Computed values

1. monoclinic SnAgMg$_4$ (No. 15): r²SCAN reflectance (450 nm) 77 %, reflectance (550 nm) 75 %, reflectance (633 nm) 75 %, reflectance (650 nm) 75 %
2. Y2Cu2Sn (Cmmm): r²SCAN interband ε2 (3 eV) 12, interband ε2 (5 eV) 6.7
3. orthorhombic AlY$_4$Si$_3$ (No. 25): r²SCAN volume 22.6 Å³ per atom
4. monoclinic Bi$_6$PdRh (No. 12): r2SCAN+rVV10 mean Bader basin volume (Rh) 20.8 Å³, mean Bader basin volume (Pd) 21.1 Å³, mean Bader basin volume (Bi) 31.2 Å³
5. monoclinic Mn$_3$CoLi$_4$O$_8$ (No. 12): r2SCAN+U energy above hull 40 meV/atom, density 4.38 g/cm³
6. monoclinic CuCeOTe (No. 11): r²SCAN electrons per atom (filled shells, Ce 5d) 1.3, band centre from the valence band top (filled shells, Ce 5d) -4.89 eV, electrons per atom (filled shells, Ce 4f) 1.2, band centre from the valence band top (filled shells, Ce 4f) -0.56 eV, electrons per atom (filled shells, Cu 3d) 9.8, band centre from the valence band top (filled shells, Cu 3d) -3.05 eV
7. trigonal rubidium iron molybdate (No. 164): HSE sizes of the largest moments within atomic spheres (Fe) 4.09 μB [experimental value: RbFeMo2O8 (P-3): ordered moment = 3.9 μB (for Fe, 2 K, neutron diffraction)]
8. monoclinic La$_6$GeP$_2$S$_3$ (No. 12): r2SCAN+rVV10 plasma frequency 3.52 eV, rms Fermi velocity 6.51 ×10⁵ m/s, resistivity times mean free path 26.8 ×10⁻¹⁶ Ω m², lowest plasma frequency 3.44 eV, highest plasma frequency 3.63 eV, resistivity times mean free path along best axis 25.9 ×10⁻¹⁶ Ω m²